Simulation summary

compound	symmetry	system	functional	remark	result	measured
CaZrPd4P4	C2/m	-	DFT-PBE	-	E_f -0.8 eV/atom	-
zinc-blende InAs	F-43m	-3% biaxial strain in the (001) plane	SevenNet-l3i5+D3(BJ) (machine-learned potential)	without LO-TO splitting	highest phonon wavenumber at q = 0 (without LO–TO splitting) 209 1/cm	unstrained InAs (zinc blende, F-43m): highest zone-centre phonon = 218.7 cm⁻¹ (300 K, micro-Raman backscattering)
CsCl-type VMn	-	-	WC	-	mean Fermi velocity ⟨vF⟩ 5.618 10⁵ m/s	-
InSc2AlN4	P-4m2	(001) biaxial strain, ε∥ = +1.5%, ε⊥ = 0	DFT-PBEsol	-	average nearest-neighbor distance 2.060 angstrom; d_min(In–first shell) 2.174 angstrom; maximum distance from In to its first-shell neighbors 2.174 angstrom	-
BaAuTeF	P4/nmm	-	RPBE+D3	-	computed Eg^dir 0.774 eV	-
NbNi9Ga2	P4/mmm	(001) biaxial strain, ε = +1%	WC	-	computed electronic band gap 0.0 eV	-
CsScHf2O6	Amm2	-	MACE-MPA-0+D3(BJ) (machine-learned potential)	-	shear modulus (VRH average) 61.36 GPa; E_VRH 160.0 GPa; Poisson's ratio (Voigt–Reuss–Hill average) 0.303; isotropic aggregate VP 5.452 km/s; polycrystalline shear wave velocity 2.896 km/s; Debye temperature from elastic wave velocities 396.8 K	-
In2GaAlS6	R3	-	MACE-MPA-0 (machine-learned potential)	-	shear modulus (VRH average) 24.78 GPa; E_VRH 67.35 GPa; C11 124.7 GPa; C12 73.22 GPa; C13 49.12 GPa; C33 126.2 GPa	-
V6PbO15	Cm	-	DFT-r2SCAN	-	largest local magnetic moment (spin contribution) 0.860 μ_B	-
Mn2SbPSe6	R3	-	DFT (LDA)	-	mean density of states in a window of roughly ±0.2 eV centred on EF 0.511 states/eV per atom; spin polarization P close to the Fermi level 36.92 %; largest local magnetic moment (spin contribution) 3.732 μ_B	-
Ru2RhCo	P2/m	-	MACE-MPA-0 (machine-learned potential)	-	incompressibility 271 GPa	-
ordered Sn0.625Ge0.375	Cm	-	rev-vdW-DF2	-	mean density of states in a window of roughly ±0.2 eV centred on EF 0.097 states/eV per atom	-
LaLuO2S	P3m1	-	DFT-PBE	-	C33 31.55 GPa; C44 10.36 GPa; Poisson's ratio (Voigt–Reuss–Hill average) 0.320; isotropic aggregate VP 3.260 km/s; polycrystalline shear wave velocity 1.678 km/s; Debye temperature from elastic wave velocities 199.8 K	-
Hg2HfZrSi2	P-3m1	-	SevenNet-l3i5 (machine-learned potential)	doubtful: it relaxed to a cell whose proportions differ from the given one's by over 8%	E_f -0.1 eV/atom	-
TiTaAl6	P4/mmm	(001) biaxial strain, ε = +1%	DFT (LDA)	-	atomic volume 16 Å3/atom	-
CsCuI3	P63/mmc	-	MS2	-	atomic volume 37 Å3/atom	-
Fe3Co2O5	R-3m	-1% uniaxial strain along [0001]	DFT-PBEsol	-	largest local magnetic moment (spin contribution) 3.485 μ_B	-
ordered Cd0.25Hg0.75Se	P-43m	(001) biaxial strain, ε = -0.5%	Stillinger-Weber (force field)	-	atomic volume 28 Å3/atom	-
NbGeSb	P4/nmm	-1.5% uniaxial strain along [110]	DFT-PBEsol	-	computed electronic band gap 0.0 eV	-
CrVO3	R3c	+1.5% shear deformation between [1-100] and [11-20]	DFT-PBE	-	average nearest-neighbor distance 1.963 angstrom; d_min(Cr–first shell) 1.970 angstrom; maximum distance from Cr to its first-shell neighbors 2.041 angstrom	-
ε-Cu3Sn	Pmmn	(001) biaxial strain, ε = +2.4%	DFT-PBEsol	doubtful	strain energy Es 6.720 meV/atom	-
Sr2ZrNbO6	P4/mmm	-	DFT-r2SCAN	-	atomic volume 14 Å3/atom	-
Ga2NP	R3m	-	SevenNet-0 (machine-learned potential)	-	atomic volume 17 Å3/atom	-
LaHg5	P6/mmm	-	PET-OMat-S (machine-learned potential)	doubtful: it relaxed to a cell whose proportions differ from the given one's by over 8%	atomic volume 27 Å3/atom	-